## CsScGeSe3 (Cmcm, #63)
the learned potential PET-MAD, at its own relaxed structure and not DFT's results
equilibrium volume predicted by a machine-learned interatomic potential: 32.04 Å³ per atom
formation energy from a machine learning potential at its own optimized geometries: -1.268 eV/atom
MLIP energy above competing phases (MLIP-relaxed structures): 110 meV atom⁻¹

## ZrIrSn (F-43m)
the learned potential PET-MAD, at its own relaxed structure and not DFT's results
equilibrium volume predicted by a machine-learned interatomic potential: 21.61 Å³ per atom
formation energy from a machine learning potential at its own optimized geometries: -0.843 eV/atom
MLIP energy above competing phases (MLIP-relaxed structures): -173 meV atom⁻¹
experimental value: ZrIrSn (P-62m): volume = 18.88 Å³/atom (diffraction)

## CoV2O3F2 (C2/c, #15)
the learned potential PET-OMATPES, at its own relaxed structure and not DFT's results
equilibrium volume predicted by a machine-learned interatomic potential: 10.81 Å³ per atom
formation energy from a machine learning potential at its own optimized geometries: -2.407 eV/atom
MLIP energy above competing phases (MLIP-relaxed structures): 104 meV atom⁻¹

## Cs3CuCoO5 (P1)
the learned potential PET-OMATPES, at its own relaxed structure and not DFT's results
equilibrium volume predicted by a machine-learned interatomic potential: 22.30 Å³ per atom
formation energy from a machine learning potential at its own optimized geometries: -1.267 eV/atom
MLIP energy above competing phases (MLIP-relaxed structures): 32 meV atom⁻¹

## Lu12Ni5Zn2 (Imm2, #44)
the learned potential PET-OMATPES, at its own relaxed structure and not DFT's results
equilibrium volume predicted by a machine-learned interatomic potential: 21.84 Å³ per atom
formation energy from a machine learning potential at its own optimized geometries: -0.328 eV/atom
MLIP energy above competing phases (MLIP-relaxed structures): 43 meV atom⁻¹

## Hf6V7B16 (Imm2, #44)
the learned potential PET-OMATPES, at its own relaxed structure and not DFT's results
equilibrium volume predicted by a machine-learned interatomic potential: 10.12 Å³ per atom
formation energy from a machine learning potential at its own optimized geometries: -0.859 eV/atom
MLIP energy above competing phases (MLIP-relaxed structures): 93 meV atom⁻¹

## Cu3MgSe3 (R-3, #148)
the learned potential PET-MAD, at its own relaxed structure and not DFT's results
equilibrium volume predicted by a machine-learned interatomic potential: 18.60 Å³ per atom
formation energy from a machine learning potential at its own optimized geometries: -0.496 eV/atom
MLIP energy above competing phases (MLIP-relaxed structures): 63 meV atom⁻¹

## Ti3Fe3GeAs2 (P-62m, #189)
the learned potential PET-OMATPES, at its own relaxed structure and not DFT's results
equilibrium volume predicted by a machine-learned interatomic potential: 13.85 Å³ per atom
formation energy from a machine learning potential at its own optimized geometries: -0.608 eV/atom
MLIP energy above competing phases (MLIP-relaxed structures): 22 meV atom⁻¹

## Ca2Ru6Si5 (I4/mmm, #139)
the learned potential PET-MAD, at its own relaxed structure and not DFT's results
equilibrium volume predicted by a machine-learned interatomic potential: 16.18 Å³ per atom
formation energy from a machine learning potential at its own optimized geometries: -0.580 eV/atom
MLIP energy above competing phases (MLIP-relaxed structures): 112 meV atom⁻¹

## Ca2Lu3As3 (Cmcm, #63)
the learned potential PET-MAD, at its own relaxed structure and not DFT's results
equilibrium volume predicted by a machine-learned interatomic potential: 23.59 Å³ per atom
formation energy from a machine learning potential at its own optimized geometries: -1.106 eV/atom
MLIP energy above competing phases (MLIP-relaxed structures): 187 meV atom⁻¹

## Co3Ga2Ge2 (R-3m)
the learned potential PET-OMATPES, at its own relaxed structure and not DFT's results
equilibrium volume predicted by a machine-learned interatomic potential: 12.76 Å³ per atom
formation energy from a machine learning potential at its own optimized geometries: -0.132 eV/atom
MLIP energy above competing phases (MLIP-relaxed structures): 29 meV atom⁻¹

## Tl7Fe2F11 (Cmmm, #65)
the learned potential PET-OMATPES, at its own relaxed structure and not DFT's results
equilibrium volume predicted by a machine-learned interatomic potential: 18.74 Å³ per atom
formation energy from a machine learning potential at its own optimized geometries: -2.004 eV/atom
MLIP energy above competing phases (MLIP-relaxed structures): 54 meV atom⁻¹

## K3B2F9 (P-1, #2)
the learned potential PET-MAD, at its own relaxed structure and not DFT's results
equilibrium volume predicted by a machine-learned interatomic potential: 14.97 Å³ per atom
formation energy from a machine learning potential at its own optimized geometries: -3.169 eV/atom
MLIP energy above competing phases (MLIP-relaxed structures): 58 meV atom⁻¹

## Cs2Mn3F12 (Cm, #8)
the learned potential PET-OMATPES, at its own relaxed structure and not DFT's results
equilibrium volume predicted by a machine-learned interatomic potential: 18.61 Å³ per atom
formation energy from a machine learning potential at its own optimized geometries: -2.915 eV/atom
MLIP energy above competing phases (MLIP-relaxed structures): 31 meV atom⁻¹

## Hf3SnCS5 (P21/m, #11)
the learned potential PET-MAD, at its own relaxed structure and not DFT's results
equilibrium volume predicted by a machine-learned interatomic potential: 21.76 Å³ per atom
formation energy from a machine learning potential at its own optimized geometries: -1.287 eV/atom
MLIP energy above competing phases (MLIP-relaxed structures): 174 meV atom⁻¹

## Ca2Tc3Rh3B4 (P6/mmm, #191)
the learned potential PET-MAD, at its own relaxed structure and not DFT's results
equilibrium volume predicted by a machine-learned interatomic potential: 13.28 Å³ per atom
formation energy from a machine learning potential at its own optimized geometries: -0.387 eV/atom
MLIP energy above competing phases (MLIP-relaxed structures): 166 meV atom⁻¹

## Pa3CuSb5 (P63/mcm, #193)
the learned potential PET-MAD, at its own relaxed structure and not DFT's results
equilibrium volume predicted by a machine-learned interatomic potential: 24.52 Å³ per atom
formation energy from a machine learning potential at its own optimized geometries: -0.595 eV/atom
MLIP energy above competing phases (MLIP-relaxed structures): 74 meV atom⁻¹

## Tl2RhI5 (P-1)
the learned potential PET-MAD, at its own relaxed structure and not DFT's results
equilibrium volume predicted by a machine-learned interatomic potential: 38.48 Å³ per atom
formation energy from a machine learning potential at its own optimized geometries: -0.515 eV/atom
MLIP energy above competing phases (MLIP-relaxed structures): 55 meV atom⁻¹

## YFeN2 (Pnma)
the learned potential PET-OMATPES, at its own relaxed structure and not DFT's results
equilibrium volume predicted by a machine-learned interatomic potential: 11.47 Å³ per atom
formation energy from a machine learning potential at its own optimized geometries: -0.953 eV/atom
MLIP energy above competing phases (MLIP-relaxed structures): 40 meV atom⁻¹

## CaNiC2N2 (Cm)
the learned potential PET-OMATPES, at its own relaxed structure and not DFT's results
equilibrium volume predicted by a machine-learned interatomic potential: 16.74 Å³ per atom
formation energy from a machine learning potential at its own optimized geometries: -0.321 eV/atom
MLIP energy above competing phases (MLIP-relaxed structures): 350 meV atom⁻¹

## Tb2Ir2CuBe (C2/m, #12)
the learned potential PET-OMat, at its own relaxed structure and not DFT's results
equilibrium volume predicted by a machine-learned interatomic potential: 16.75 Å³ per atom
formation energy from a machine learning potential at its own optimized geometries: -0.594 eV/atom
MLIP energy above competing phases (MLIP-relaxed structures): 43 meV atom⁻¹

## SrRuRhZn3 (P6/mmm)
the learned potential PET-MAD, at its own relaxed structure and not DFT's results
equilibrium volume predicted by a machine-learned interatomic potential: 17.66 Å³ per atom
formation energy from a machine learning potential at its own optimized geometries: -0.256 eV/atom
MLIP energy above competing phases (MLIP-relaxed structures): 87 meV atom⁻¹

## Rb3Mn4F13 (I4/mmm, #139)
the learned potential PET-OMATPES, at its own relaxed structure and not DFT's results
equilibrium volume predicted by a machine-learned interatomic potential: 13.78 Å³ per atom
formation energy from a machine learning potential at its own optimized geometries: -2.956 eV/atom
MLIP energy above competing phases (MLIP-relaxed structures): 76 meV atom⁻¹

## ZnMn4O8 (P3m1, #156)
the learned potential PET-OMATPES, at its own relaxed structure and not DFT's results
equilibrium volume predicted by a machine-learned interatomic potential: 10.48 Å³ per atom
formation energy from a machine learning potential at its own optimized geometries: -1.894 eV/atom
MLIP energy above competing phases (MLIP-relaxed structures): 113 meV atom⁻¹